Calculated properties

1. aluminum nitride (space group No. 187): DFT-PBE calculated smallest direct gap 1.589 eV; vs experimental value: AlN (F-43m): smallest direct gap = 5.93 eV (film, spectroscopic ellipsometry)